Calculated properties

| formula | space group | system | method | remark | result | observed |
|---|---|---|---|---|---|---|
| Cd2SeTe | #156 | +3% biaxial strain in the (0001) plane | PBE+D3 | - | energy relative to the unstrained structure 11.26 meV per atom; mean in-plane normal stress in the tension-positive convention 1.974 GPa | - |
| Hf2WSiO8 | #156 | - | PBEsol | - | average volume per atom 25.5 Å³ per atom | - |
| Mn2CoFe3 | #156 | - | PET-OMat-S (machine-learned potential) | - | formation energy per atom 0.04 eV atom⁻¹ | - |
| RbAu (rubidium auride) | #221 | +2.25% biaxial strain in the (001) plane | PET-OMat-S (machine-learned potential) | - | average volume per atom 38.1 Å³ per atom | unstrained RbAu (Pm-3m): volume = 34.41 Å³/atom (293 K, diffraction) |
| VMoS4 | - | two-dimensional structure | PBE | - | workfunction 5.94 eV | - |
| CoMnP | #62 | -0.5% biaxial strain in the (100) plane | PBEsol | - | near-Fermi-level density of states (DOS, window half-width ≈ 0.4 eV) 0.531 states/eV per atom; electron spin polarization in an energy window around EF -13.45 %; maximum spin magnetic moment on a single atom 2.471 μ_B; energy relative to the unstrained structure 0.713 meV per atom; mean in-plane normal stress in the tension-positive convention -2.164 GPa | - |
| ZnHgMg2O4 | #99 | - | PBE+SOC | doubtful | near-Fermi-level density of states (DOS, window half-width ≈ 0.2 eV) 0.032 states/eV per atom | - |
| NaLiMo2O4 | C2/m | -1.6% biaxial strain in the (100) plane | PBEsol | - | energy relative to the unstrained structure 7.544 meV per atom; mean in-plane normal stress in the tension-positive convention -7.321 GPa | - |
| HfSi4C5 | #8 | - | PET-MAD-S 1.6 (machine-learned potential) | without LO-TO splitting | highest Γ-point phonon frequency 884 cm⁻¹ | - |
| TaSbO5 | #107 | at 15 GPa | PBEsol | - | unit-cell parameter a 5.269 Å; c lattice constant 8.290 Å; mass per unit volume 5.523 g/cc; nearest-neighbor distance averaged over all atoms 1.846 Å; shortest Ta nearest-neighbour distance 1.780 Å; largest Ta–ligand distance in the first coordination shell 1.886 Å | - |
| GeBi2Sb2Se7 | #156 | - | r²SCAN | doubtful: the gap is so narrow that the bands may be inverted | direction-averaged hole mass mh (harmonic mean) 0.131 m0 | - |
| VBiCs4Cl12 | #164 | - | MACE-MPA-0 (machine-learned potential) | without LO-TO splitting | highest Γ-point phonon frequency 335 cm⁻¹ | - |